Calculated properties

Q: What does r2SCAN give for ZrTe in P6<sub>3</sub>/mmc, #194?
A: The D<sub>calc</sub> is 7.50 g/cm³, the energy above the convex hull of competing phases is 39 meV per atom, the cohesive energy of the solid is 4.98 eV per atom and the density of states at the Fermi level is 0.33 per eV per atom.

Task: estimate the PBE result for CaTa<sub>2</sub>O<sub>6</sub> in P-31m, #162.
Answer: calculated min. direct gap 4.23 eV

Q: What does r2SCAN give for Mn<sub>3</sub>GaN(100) surface in Pm-3m, #221?
A: The surface energy σ is 1.15 J m-2.

Task: estimate the r2SCAN+rVV10 result for orthorhombic Bi<sub>2</sub>S<sub>3</sub>.
Answer: atomic volume 25.1 Å³ per atom
In the lab, it shows a volume of 25.35 Å³/atom (diffraction).